First-principles data

[HSE] orthorhombic TeO₃ in Pnma: theoretical energy gap = 2.86 eV; vs measured: TeO3 (R-3c): optical gap = 3.1 eV (at an unstated temperature, by diffuse reflectance)
[r²SCAN+rVV10] (H3O)2SiF6·2H2O in P21/c: m_h* along c = 2.9 m_0, b-axis hole mass m_h,b = 7.5 m_0
[HSE] hexagonal SnNiThH₂ in P6₃/mmc: theoretical energy gap = 0.00 eV
[r²SCAN+U] cubic Np₃CaK₄O₁₂ in Im3̄m: O 2p orbital occupancy per atom = 4.7, O 2p-band center vs. VBM (occupied states) = -1.91 eV
[r²SCAN+rVV10] trigonal SnThCl₆ in P3̄1c: m* of holes parallel to the (001) plane = 1.0 m_0, m_h* along c = 0.65 m_0
[r²SCAN] monoclinic SnInTi₄ in C2/m: ħω_p = 3.31 eV, rms band velocity at the Fermi level = 3.43 ×10⁵ m/s, resistivity–mean free path product (ρλ) = 16.7 ×10⁻¹⁶ Ω m², lowest free-carrier plasma energy = 1.77 eV, ħω_p (max) = 4.81 eV, ρλ product along the best axis = 8.82 ×10⁻¹⁶ Ω m²
[r²SCAN] orthorhombic CuCoY₂Ge₄ in Amm2: first-neighbor distance r(Co–Ge) = 2.26 Å, first-neighbor distance r(Cu–Ge) = 2.29 Å, first-neighbor distance r(Y–Ge) = 3.08 Å, first-neighbor distance r(Y–Cu) = 3.09 Å
[r²SCAN] ilmenite-type ZnGeO₃ in R3̄: average QTAIM atomic volume of Zn = 9.0 Å3, average QTAIM atomic volume of Ge = 6.1 Å3, average QTAIM atomic volume of O = 11.4 Å3
[r²SCAN+U] RaCo(SO4)2 in P-1: density of states effective mass for electrons = 21 m_0, effective density of states in the conduction band at room temperature = 2.5e+21 per cm³, energy offset of the next same-spin conduction band = 0.95 eV, effective hole mass = 39 m_0, m_h* (DOS) = 16 m_0, valence-band effective DOS at room temperature = 1.5e+21 per cm³
[r²SCAN] monoclinic CoYC₂ in Cc: average net Bader charge per Y atom = 1.87 e, average net Bader charge per Co atom = 0.12 e, average net Bader charge per C atom = -0.99 e
[r²SCAN] tetragonal Ga₃InBa₂Ge₄ in P4̄m2: g(E_F) = 0.33 per eV per atom
[r²SCAN] orthorhombic Rh₅Ca₂Si₄ in Fmmm: first-neighbor distance r(Rh–Si) = 2.34 Å, first-neighbor distance r(Ca–Si) = 3.22 Å
[r²SCAN] ZrNi4Ge2 in P42/mnm: L* (CIELAB colour) = 77, CIE a* = 2, CIELAB yellow-blue coordinate b* = 7, colour coordinate C* (CIELAB) = 7
[HSE] Li4NdHo3Se8 in R-3m (remark: 4f levels left out): theoretical energy gap = 2.30 eV
[r²SCAN] Pb5Cu(SeO3)4Cl4 in C2/c: absolute local spin moment on Cu including SOC = 0.68 μ_B
[r²SCAN+rVV10] cubic BiAu in Fm3̄m: V/N = 25.0 Å3/atom
[r²SCAN] NiCu7 in Fm-3m: R at λ = 450 nm = 60 %, R at λ = 550 nm = 69 %, R at λ = 633 nm = 72 %, R at λ = 650 nm = 72 %
[r²SCAN] orthorhombic Ga₃Pd₂Sr in Cmcm: formation energy per atom = -0.68 eV per atom
[r²SCAN] orthorhombic Ga₂Zn₉Ca₃ in Immm: unscreened free-electron (Drude) plasma energy = 5.00 eV, unscreened plasma energy (minimum over polarisation directions) = 4.41 eV, lowest volume plasmon energy E_p = 12.06 eV, plasmonic FOM (−Re ε/Im ε) at 633 nm = 0.55, percentage of solar radiation absorbed by an opaque slab = 28 %, visible light transmission (VLT) through a 10 nm film = 19 %
[r²SCAN] monoclinic Co₇Sc₂ in C2/m: spontaneous magnetization = 1.04 T, spin polarisation P(E_F) = -55 %
[r²SCAN] GeS2 in I-42d: Ge 4s orbital occupancy per atom = 1.2, Ge 4s-band center vs. VBM (occupied states) = -9.75 eV, Ge 4p orbital occupancy per atom = 2.2, S 3p orbital occupancy per atom = 4.5, S 3p-band center vs. VBM (occupied states) = -2.04 eV
[r²SCAN] Pd3Cu2Ga in Cmmm: formation energy per atom = -0.38 eV per atom
[r²SCAN] hexagonal Au₂Pd₃Ac in P6/mmm: first-neighbor distance r(Pd–Au) = 2.75 Å, first-neighbor distance r(Ac–Au) = 3.23 Å
[r²SCAN+rVV10] hexagonal BiAg in P6₃/mmc: Ag 4d partial density of states at the Fermi level per eV per Ag atom = 0.071, Bi 6s partial density of states at the Fermi level per eV per Bi atom = 0.024, Bi 6p partial density of states at the Fermi level per eV per Bi atom = 0.65
[r²SCAN] tetragonal AgRuAs in P4/nmm: ħω_p = 2.85 eV, rms band velocity at the Fermi level = 4.93 ×10⁵ m/s, resistivity–mean free path product (ρλ) = 33.5 ×10⁻¹⁶ Ω m², lowest free-carrier plasma energy = 1.87 eV, ħω_p (max) = 3.23 eV, ρλ product along the best axis = 26.3 ×10⁻¹⁶ Ω m²
[r²SCAN+U] cubic Pu₂CeO₄ in Fd3̄m: on-site magnetic moment m_Ce = 1.09 μ_B, on-site magnetic moment m_O = -0.05 μ_B
[r²SCAN] rhombohedral In₇Au₃La in R3̄c: La 5d orbital occupancy per atom = 2.2, band center ε_5d − E_F of occupied La states = -2.20 eV, La 4f orbital occupancy per atom = 0.2, band center ε_4f − E_F of occupied La states = -1.60 eV, Au 5d orbital occupancy per atom = 9.5, band center ε_5d − E_F of occupied Au states = -5.19 eV
[r²SCAN] tetragonal GdSeF in P4/nmm: theoretical direct band gap = 1.45 eV
[r²SCAN] hexagonal AgPdLa in P6̄2m: g(E_F) = 0.53 per eV per atom
[r²SCAN shifted to the HSE06 gap with spin–orbit coupling] monoclinic AuBiS₂ in Cm: RI (long-wavelength limit) = 3.49, high-frequency dielectric constant = 12.2, refractive index at 589 nm = 4.23, zero-frequency electronic birefringence Δn(0) = 0.583, Δn(589 nm) = 0.885, photon energy at which the direct absorption coefficient reaches 1 μm⁻¹ = 1.31 eV
[r²SCAN] beta-CuB₄O₇: stiffness matrix element C11 = 484 GPa, stiffness matrix element C12 = 128 GPa, stiffness matrix element C13 = 155 GPa, stiffness matrix element C22 = 295 GPa, stiffness matrix element C23 = 115 GPa, stiffness matrix element C33 = 504 GPa
[r²SCAN shifted to the HSE06 gap] monoclinic IrRb₂H₇ in C2/c: photon energy at which the direct absorption coefficient reaches 1 μm⁻¹ = 5.51 eV, theoretical energy difference ΔE (absorption onset minus band gap) = 0.27 eV, photon energy at which the direct absorption coefficient reaches 10 μm⁻¹ = 6.04 eV, direct contribution to the absorption coefficient at 589 nm = 0.00 per μm, ideal solar cell efficiency for a 0.5 μm thick absorber with direct absorption only = 0.0 %